{"compound": "AlN", "space_group": "Fm-3m", "experimental value": "bulk modulus = 221 GPa (rock-salt, high-pressure phase, zero-pressure value, energy-dispersive XRD)", "method": "MEAM (force field)", "bulk modulus B_0 [GPa]": 276}
{"compound": "Al3P2As", "space_group": "P3m1", "method": "GGA-PBE", "bulk modulus B_0 [GPa]": 77}
{"compound": "TaAlB4", "space_group": "Pmmm", "method": "GGA-PBE", "bulk modulus B_0 [GPa]": 243}
{"compound": "In3PAs2", "space_group": "P3m1", "method": "GGA-PBE", "bulk modulus B_0 [GPa]": 52}
{"compound": "Sn2C3Si3", "space_group": "P3m1", "method": "SevenNet-l3i5 (machine-learned potential)", "remark": "doubtful: it relaxed to a cell whose proportions differ from the given one's by over 8%", "bulk modulus B_0 [GPa]": 107}
{"compound": "Ag", "space_group": "Fm-3m", "experimental value": "bulk modulus = 104 GPa (single crystal, 300 K, ultrasonic pulse-echo)", "method": "PET-OMat-S (machine-learned potential)", "bulk modulus B_0 [GPa]": 88}
{"compound": "Al5Zn2", "space_group": "C2/m", "method": "MACE-MPA-0 (machine-learned potential)", "bulk modulus B_0 [GPa]": 75}
{"compound": "HfGeO4", "space_group": "Cmmm", "experimental value": "HfGeO4 (I41/a): bulk modulus = 242 GPa (high-pressure angle-dispersive powder X-ray diffraction)", "method": "GGA-PBE", "bulk modulus B_0 [GPa]": 195}
{"compound": "B2NP", "space_group": "P-6m2", "method": "DFT-LDA", "bulk modulus B_0 [GPa]": 99}
{"compound": "ZnMg3O4", "space_group": "Cmmm", "method": "GGA-PBEsol", "bulk modulus B_0 [GPa]": 164}
{"compound": "ZrVSi2", "space_group": "Pmmm", "method": "PET-MAD-S 1.6 (machine-learned potential)", "bulk modulus B_0 [GPa]": 129}
{"compound": "MgNa2Se2", "space_group": "Ibam", "method": "GGA-PBEsol", "bulk modulus B_0 [GPa]": 27}
{"compound": "Mg4GeSiO8", "space_group": "I-4", "method": "SevenNet-0 (machine-learned potential)", "bulk modulus B_0 [GPa]": 94}
{"compound": "NiCoBa2Te4", "space_group": "P4mm", "method": "SevenNet-l3i5 (machine-learned potential)", "bulk modulus B_0 [GPa]": 36}
{"compound": "SC16 AlAs", "experimental value": "AlAs (zincblende, F-43m): bulk modulus = 77 GPa", "method": "GFN1-xTB (tight binding)", "bulk modulus B_0 [GPa]": 67}
{"compound": "Co2FeMg", "space_group": "P4/mmm", "method": "EAM (force field)", "remark": "doubtful: it relaxed to a cell whose proportions differ from the given one's by over 8%", "bulk modulus B_0 [GPa]": 113}